Within r2SCAN, Sr3CoON2 (P4/mmm) is found to have a V/N of 18.1 Å³/atom. Within PBEsol, Zn$_{16}$SbSe$_{15}$ (Cm, No. 8) is found to have a V/N of 22.7 Å³/atom. Within r2SCAN, stannite SnBeCu$_2$S$_4$ is found to have a V/N of 18.3 Å³/atom. SnPd$_2$Cs (Pmmn, No. 59) was studied in r2SCAN, where its V/N equals 29.8 Å³/atom. Within HSE06, Pb2TeO5 (C2/c) is found to have a V/N of 14.9 Å³/atom. As measured, it has a volume of 14.66 Å³/atom (diffraction). Nb4NiSi (P4/mcc) was studied in r2SCAN, where its V/N equals 15.9 Å³/atom. Within HSEsol, In$_4$Zn$_7$Ag$_4$GeTe$_{16}$ (I$\bar{4}$, No. 82) is found to have a V/N of 30.9 Å³/atom. TaZr$_3$N$_2$ (P2$_1$/m, No. 11) was studied in r2SCAN, where its V/N equals 15.3 Å³/atom. Within r2SCAN, Rb$_2$CN$_2$ (C2/m, No. 12) is found to have a V/N of 20.6 Å³/atom. Within r2SCAN, SnMnTeO$_6$ (P321, No. 150) is found to have a V/N of 12.0 Å³/atom. Within r2SCAN+U, Y16Mo15O48Se (P-1) is found to have a V/N of 12.4 Å³/atom. Within r2SCANh, Cu$_{16}$Mo$_7$O$_{32}$Se (I222, No. 23) is found to have a V/N of 14.5 Å³/atom. Within r2SCAN, ZnRhTi (P$\bar{3}$m1, No. 164) is found to have a V/N of 14.4 Å³/atom. Mg$_2$SeS (P$\bar{4}$m2, No. 115) was studied in r2SCAN+rVV10, where its V/N equals 24.2 Å³/atom. Within HSE06, PbSi$_{53}$ (F$\bar{4}$3m, No. 216) is found to have a V/N of 20.4 Å³/atom. cubic pyrochlore Ti$_2$Bi$_2$O$_7$ was studied in HSE06, where its V/N equals 12.4 Å³/atom.